Experiment gives BaMn2P2 (I4/mmm) a volume of 21.29 Å³/atom (diffraction). Calculations on BaMn$_2$P$_2$ in I4/mmm, tetragonal with DFT (PBEsol) yield an atomic volume of 17.7 Å3/atom.
Calculations on hexagonal Laves phase ZrAl$_2$ with r²SCAN0 yield an atomic volume of 17.4 Å3/atom.
When Li2SiO3 (Cmc21) is measured, the volume is 9.83 Å³/atom (298 K, diffraction). With AM05, we obtain for Li$_2$SiO$_3$ in Cmc2$_1$, orthorhombic an atomic volume of 10.0 Å3/atom.
Measurements on NaBrO3 (P213) find a volume of 15.09 Å³/atom (diffraction). With r²SCAN+rVV10, we obtain for NaBrO3 (sodium bromate) in P213, No. 198 an atomic volume of 14.4 Å3/atom.